{"formula": "ZnSc2O4", "sg": "Fd-3m, no. 227", "xc": "r2SCAN", "density ρ [g/cm3]": 4.38, "decomposition energy (negative if stable) [meV atom⁻¹]": 41, "atomisation energy per atom [eV/atom]": 6.17}
{"formula": "SrGa2Te4", "sg": "Cccm, no. 66", "xc": "r2SCAN+rVV10", "density ρ [g/cm3]": 5.33, "decomposition energy (negative if stable) [meV atom⁻¹]": -20, "atomisation energy per atom [eV/atom]": 3.45}
{"formula": "CdSc2Se4", "sg": "Fd-3m", "xc": "perturbation theory (r2SCAN)", "ε_inf specified in the AMSET settings": 7.6}
{"formula": "PaSc3Os4", "sg": "P4/mmm, no. 123", "xc": "r2SCAN", "bulk modulus B_0 [GPa]": 186}
{"formula": "SnTaO3", "sg": "C2, no. 5", "xc": "r2SCAN", "bulk modulus B_0 [GPa]": 72}
{"formula": "Na2ZnGe3", "sg": "Cm, no. 8", "xc": "r2SCAN", "total magnetic moment per atom [μ_B/atom]": 0.00}
{"formula": "Ruddlesden-Popper K3Mn2F7", "xc": "HSE06", "calculated smallest valence-to-conduction band separation at the same k-point [eV]": 4.98, "density ρ [g/cm3]": 3.13, "decomposition energy (negative if stable) [meV atom⁻¹]": -1}
{"formula": "In3MoO7", "sg": "P21, no. 4", "xc": "r2SCAN+U", "remark": "without LO-TO splitting", "highest optical phonon frequency at Γ [cm-1]": 894}
{"formula": "orthorhombic triiron boride", "xc": "r2SCAN", "V/N [Å³ per atom]": 9.9}
{"formula": "Mn2Pt5Ga", "sg": "Cmmm, no. 65", "xc": "r2SCAN, with independent particles", "film k at 365 nm": 2.93, "index of refraction of the film at 365 nm": 2.27}
{"formula": "(221) Fe13Rh3 surface", "sg": "P4/mmm, no. 123", "xc": "r2SCAN", "surface energy per unit area [J m⁻²]": 2.61}
{"formula": "PtSbTe", "sg": "P213, no. 198", "xc": "rev-vdW-DF2", "density ρ [g/cm3]": 10.20, "electronic density of states at the Fermi level N(E_F) [per eV per atom]": 0.46}
{"formula": "MnCoGe", "sg": "P63mc", "xc": "r2SCAN", "calculated E_g [eV]": 0.00}
{"formula": "YGa4", "sg": "Imma, no. 74", "xc": "r2SCAN", "density ρ [g/cm3]": 6.54, "decomposition energy (negative if stable) [meV atom⁻¹]": 41, "atomisation energy per atom [eV/atom]": 3.53, "electronic density of states at the Fermi level N(E_F) [per eV per atom]": 0.34}
{"formula": "Co2TiGe", "sg": "Fm-3m, no. 225", "xc": "r2SCAN", "density ρ [g/cm3]": 8.10, "decomposition energy (negative if stable) [meV atom⁻¹]": -50, "atomisation energy per atom [eV/atom]": 5.01, "electronic density of states at the Fermi level N(E_F) [per eV per atom]": 0.20}
{"formula": "Zr2Ta2C3", "sg": "R-3m, no. 166", "xc": "r2SCAN", "formation energy per atom [eV/atom]": -0.86}
{"formula": "Ba2Ca2Bi2S", "sg": "I4/mmm", "xc": "HSE06", "calculated E_g [eV]": 1.02}
{"formula": "(113) Cu3InTe4 surface", "sg": "P-4m2, no. 115", "xc": "r2SCAN+rVV10", "electron work function [eV]": 4.98}
{"formula": "Mg2GeSiN4", "sg": "Pc, no. 7", "xc": "r2SCAN+rVV10", "bulk modulus B_0 [GPa]": 176}
{"formula": "BaCaFeN2", "sg": "C2/m, no. 12", "xc": "Boltzmann equation in r2SCAN", "remark": "without scattering by spins", "ratio of κ_L in the most conductive direction to that in the least conductive at 300 K (Boltzmann transport, r²SCAN)": 1.57, "r2SCAN BTE phonon thermal conductivity κ_ph in the direction of poorest heat conduction at 300 K [W m-1 K-1]": 4.79, "isotropic average of the lattice thermal conductivity at 300 K at the r2SCAN level [W m-1 K-1]": 6.21}
{"formula": "Th3IrTe2", "sg": "C2/m, no. 12", "xc": "r2SCAN, intrinsic part, bands filled at 300 K", "r2SCAN spin Hall conductivity with spin polarization parallel to the spin current [ħ/e S/cm]": 202, "intrinsic spin Hall conductivity calculated with r²SCAN [ħ/e S/cm]": -280}
{"formula": "double perovskite NaLaMgWO6", "sg": "C2/m, no. 12", "xc": "r2SCAN", "formation energy per atom [eV/atom]": -2.91}
{"formula": "(110) Zr4Ga5 surface", "sg": "I4/mmm, no. 139", "xc": "r2SCAN", "electron work function [eV]": 4.23}
{"formula": "V4O9", "sg": "Pnma", "observed": "volume = 11.76 Å³/atom (diffraction)", "xc": "r2SCAN", "V/N [Å³ per atom]": 11.6}
{"formula": "(001) Sr4CaSi3 surface", "sg": "I4/mcm, no. 140", "xc": "r2SCAN", "electron work function [eV]": 3.63}
{"formula": "(113) Hf3Zr2Si4 surface", "sg": "P41212, no. 92", "xc": "r2SCAN", "surface energy per unit area [J m⁻²]": 2.15}
{"formula": "ZrRhGe", "sg": "Pnma", "xc": "r2SCAN", "current spin polarization P (majority minus minority) [%]": 0.00, "min. plasma freq. over all directions [eV]": 2.54, "largest plasma energy ħω_p along any direction [eV]": 3.29, "ρλ product [10⁻¹⁶ Ω m²]": 17.9, "(ρλ)_min (best transport axis) [10⁻¹⁶ Ω m²]": 15.3, "resistivity–mean free path product along the least favorable axis [10⁻¹⁶ Ω m²]": 24.5}
{"formula": "strontium manganese trioxide (SrMnO3)", "sg": "Pm-3m, no. 221", "xc": "Boltzmann equation in r2SCAN+U", "relative contribution of phonon coherences to the lattice thermal conductivity at 300 K (BTE, r2SCAN+U) [%]": 7.20, "average frequency-normalised phonon broadening at 300 K at the r2SCAN+U level [%]": 3.6}
{"formula": "LaMgGa", "sg": "P-62m", "case": "(20-21) surface", "xc": "PBEsol", "surface energy per unit area [J m⁻²]": 1.08}
{"formula": "(110) CsTlMnCl4 surface", "sg": "P4/nmm, no. 129", "xc": "r2SCAN+U+rVV10", "surface energy per unit area [J m⁻²]": 0.30}
{"formula": "ZnInAsTe", "sg": "I212121", "case": "(103) surface", "xc": "r2SCAN+rVV10", "surface energy per unit area [J m⁻²]": 0.65}
{"formula": "MgPd2In4", "sg": "P4/mmm, no. 123", "xc": "r2SCAN", "V/N [Å³ per atom]": 20.2}